We ran PBEsol on Zr2WV3 in R-3m and found that its density of electronic states g(E) within roughly 0.2 eV on either side of the Fermi level is 1.500 states/eV per atom, its shear modulus (VRH average) is 37.25 GPa, its Hill Young's modulus EH is 104.2 GPa, its stiffness matrix element C11 is 210.9 GPa, its stiffness matrix element C12 is 135.2 GPa and its stiffness matrix element C13 is 153.5 GPa.
When SrCa2N2 in P-3m1 is calculated with PBEsol, the atomic volume is 18 Å3/atom.
We ran rVV10 on Se in Cmcm, orthorhombic and found that its atomic volume is 30 Å3/atom. In experiments on Se (P21/c), the volume is 30.13 Å³/atom (diffraction).
We ran r2SCAN on Ta2Si3C4Ge in I-4m2, tetragonal (remark: without LO-TO splitting) and found that its maximum zone-center phonon frequency (no LO-TO splitting) is 733 cm^-1.